Computed values

When ZnAs (Pbca) is measured, the thermal conductivity is 2 W/(m K) (295 K, total conductivity measured at 2-400 K). Calculations on orthorhombic ZnAs (temperature: 300) with r2SCAN+rVV10 yield a c-axis phonon thermal conductivity κ_ph at T = 300 K (Boltzmann transport equation, r²SCAN meta-GGA) of 3.94 W/(m K).
With HSE, we obtain for Mg₅HfO₄(BO₃)₂ [P2/m] a computed minimum direct band gap of 4.00 eV.
Calculations on the (103) surface plane of AgInSnSe₄ (silver indium tin selenide) [I-4] with r2SCAN+rVV10 yield a surface formation energy of 0.57 J m-2.
With r2SCAN+rVV10, we obtain for Ca₂SnO₄ (calcium tin oxide) [Pbam] a theoretical density of 4.84 g/cc, a signed distance to the hull of all other phases (positive above) of -25 meV atom⁻¹ and a cohesive energy per atom of 5.54 eV per atom.
With derived from AMSET without the carriers' screening of phonons (r2SCAN's bands fitted to HSE06's, with spin-orbit coupling), and from the phonons' Boltzmann equation (r2SCAN), we obtain for Cu₂ZnSiSe₂S₂ [C2] a dimensionless figure of merit at 600 K, optimized over hole concentration, with the phonon thermal conductivity scaled from 300 K of 0.32.
Calculations on HfSbTe [P4/nmm] with r2SCAN+D4 yield a net magnetization of 0.00 μB per atom.
Calculations on cubic K₂Sn₂O₃ (carriers: holes) with a thermal average over PBEsol's bands (fitted to HSE06's) yield a HSE06 hole conductivity mass m*_cond of 0.267 mₑ.
With r²SCAN, we obtain for the (110) surface plane of Ba₂Sr₃Ge₂N₆ [C2/c] an ionization potential of 2.58 eV.
As measured, NdNbO4 (C2/c) has a volume of 13.22 Å³/atom (diffraction). Calculations on monoclinic NdNbO₄ with r²SCAN yield a V/N of 13.4 Å³ per atom.
Experimentally, SeO2 (P42/mbc) has a volume of 14.75 Å³/atom (286 K, diffraction). Calculations on SeO₂ [P2₁2₁2₁] with r2SCAN+rVV10 yield a V/N of 14.3 Å³ per atom.
With r²SCAN, we obtain for Ti₃NbW₂C₆ (titanium niobium tungsten carbide) [C2/m] a logarithmic moment ω_log of the Eliashberg spectral function at the r2SCAN level of 24.1 meV, a London magnetic penetration depth of the defect-free crystal from r2SCAN of 52 nm, an intrinsic coherence length ξ_0 from r²SCAN of 34 nm, a superconducting gap variation over the Fermi surface (r2SCAN) of 31 %, a λ⟨ω²⟩ (r2SCAN) of 1390 meV² and a J_d (clean limit) of 111 MA/cm².
Calculations on CaIn₂O₄ (calcium indium oxide) [Fd-3m] with r2SCANh, of the electrons alone, at long wavelengths yield an optical birefringence of 0.000 and an optical refractive index of 1.882.